Calculated properties

| Formula | Symmetry | Case | experiment | Theory | Result |
|---|---|---|---|---|---|
| Ru<sub>2</sub>PtNi<sub>2</sub>Al<sub>5</sub> | P4/mmm | - | - | DFT (r2SCAN) | lattice constant a 3.012 Å; lattice constant c 14.26 Å; density 8.339 g/cm³; mean distance to the nearest neighbour 2.525 Å; shortest distance between two atoms 2.481 Å |
| WMoSe<sub>2</sub>Te<sub>2</sub> | Pm | Fe atom occupying a Mo lattice site, 1-in-4 replacement | - | rev-vdW-DF2 | lattice constant a 5.884 Å; lattice constant b 3.437 Å; lattice constant c 7.090 Å; mean distance from the doped site to its 6 nearest neighbours 2.525 Å; change in volume per atom -0.925 % |
| In<sub>2</sub>GaP<sub>3</sub> | P1 | - | - | DFT-PBEsol | lattice constant a 4.045 Å; lattice constant b 7.033 Å; lattice constant c 10.70 Å; density 4.616 g/cm³; mean distance to the nearest neighbour 2.435 Å; mean distance from Ga to its 4 nearest neighbours 2.389 Å |
| orthorhombic GeS | Pnma | - | a = 10.47, b = 3.641, c = 4.297 Å (diffraction, on the paper's own axes), density = 4.24 g/cm³ (single crystal, 298 K) | rev-vdW-DF2 | lattice constant a 10.56 Å; lattice constant b 3.687 Å; lattice constant c 4.266 Å; density 4.187 g/cm³; mean distance to the nearest neighbour 2.460 Å; mean spacing of the layers 5.279 Å |
| MgZnO2 | P3m1 | - | - | DFT-PBE | lattice constant a 3.298 Å; lattice constant c 5.204 Å |
| Cd<sub>3</sub>ZnSeTe<sub>3</sub> | R3m | - | - | DFT (r2SCAN) | lattice constant a 4.481 Å; lattice constant c 44.06 Å |
| CdZnO2 | P4/mmm | - | - | DFT-PBEsol | lattice constant a 3.205 Å; lattice constant c 4.518 Å; density 7.505 g/cm³; mean distance to the nearest neighbour 2.259 Å; mean distance from Cd to its 6 nearest neighbours 2.264 Å |
| TiMoN<sub>2</sub> | P-3m1 | B atom occupying a N lattice site, 1-in-18 replacement | - | DFT-PBEsol | lattice constant a 2.848 Å; lattice constant c 5.534 Å; mean distance from the doped site to its 6 nearest neighbours 2.180 Å; change in volume per atom 1.119 % |
| Ga2AlN3 | Cmc21 | Ge substituting for Al, 1 in 4 | - | DFT-PBEsol | lattice constant a 3.177 Å; lattice constant b 16.48 Å; lattice constant c 5.180 Å; mean distance from the doped site to its 4 nearest neighbours 1.924 Å; change in volume per atom 2.149 % |
| CdZnSe<sub>2</sub> | P3m1 | - | - | DFT-PBE | lattice constant a 4.198 Å; lattice constant c 6.938 Å; density 5.263 g/cm³; mean distance to the nearest neighbour 2.534 Å; shortest distance between two atoms 2.480 Å |
| SnSi3 | P21/m | - | - | DFT-PBEsol | lattice constant a 6.642 Å; lattice constant b 3.902 Å; lattice constant c 7.076 Å; density 3.676 g/cm³; mean distance to the nearest neighbour 2.415 Å; β of the conventional cell 90.25 ° |
| orthorhombic silicon disulfide | Ibam | P atom occupying a S lattice site, 1-in-24 replacement | - | PBE+D3(BJ) | lattice constant a 5.274 Å; lattice constant b 9.706 Å; lattice constant c 5.526 Å; mean distance from the doped site to its 2 nearest neighbours 2.236 Å; change in volume per atom -0.410 % |